SnHgSe2 (Cm, #8)
functional: r²SCAN
D_calc: 6.583 g/cm^3
mean nearest-neighbour (NN) spacing: 2.751 Å
a: 8.386 Å
b lattice parameter: 4.812 Å
c: 6.595 Å
conventional unit cell angle β: 115.2 deg

Ag3BrI2 (Imm2)
functional: PET-OMat-S (machine-learned potential)
lowest optical phonon frequency at Γ (imaginary shown as negative): 22.98 cm^-1

Ir2AgCuAl2 (P4mm, #99)
functional: LDA
theoretical bandgap: 0.00 eV

SiC2N4 (Pn-3m, #224), biaxially strained by +3% in the (001) plane, cell otherwise fixed
functional: mBJ
theoretical minimum direct band gap: 5.732 eV

SO2 (Ima2, #46)
functional: HSE
mean atomic volume: 25.4 Å³ per atom
lab value: SO2 (Aea2): volume 18.45 Å³/atom (143 K, diffraction)

C18H12N4 (P-1, #2), P = 1.5 GPa
functional: HSE06+D3(BJ)
electron effective mass: 0.90 m₀

Tl3AsSe3 (R3m, #160), +2.25% uniaxial deformation along [1-100]
functional: TPSS
mean atomic volume: 29.7 Å³ per atom
lab value: unstrained Tl3AsSe3 (R3m): volume 28.50 Å³/atom (diffraction)

Ti4PtNiAl6 (Imm2, #44), under biaxial strain of +1% in the (001) plane
functional: r2SCAN+rVV10
D(E) averaged from about 0.4 eV below to about 0.4 eV above E_F: 0.664 states/eV per atom
strain energy E_s: 2.259 meV per atom
average in-plane stress (tensile positive): 2.241 GPa

Hf2VAl (P4/mmm)
functional: GGA-PBEsol
remark: without LO-TO splitting
maximum zone-center phonon frequency (no LO-TO splitting): 268 cm^-1

CsKIn2F6 (R3), +1.6% biaxial strain in the (10-10) plane
functional: GGA-PBEsol
remark: doubtful
directionally averaged hole effective mass (harmonic mean): 1.607 m₀

Ag2CuInS4 (Aem2)
functional: vdW-DF-cx
remark: doubtful: it includes the strain energy of another functional's geometry
heat of formation: -0.27 eV/atom

AuCu2GeTe4 (Aem2, #39)
functional: SevenNet-0 (machine-learned potential)
bulk modulus: 52 GPa

CsCoC4O4 (I-4, #82), under biaxial strain of -0.5% in the (001) plane
functional: PET-OMat-S (machine-learned potential)
mean atomic volume: 19.6 Å³ per atom

KAlF4 (P4/mbm, #127)
functional: PET-OMat-S+D3(BJ) (machine-learned potential)
mean atomic volume: 13.4 Å³ per atom
lab value: volume 13.05 Å³/atom (diffraction)

HfTe2 (P63mc, #186)
functional: r2SCAN+D3(BJ)
mean atomic volume: 31.2 Å³ per atom

Y3P2Bi (P-3m1, #164), P = 1 GPa
functional: HSE
theoretical bandgap: 0.00 eV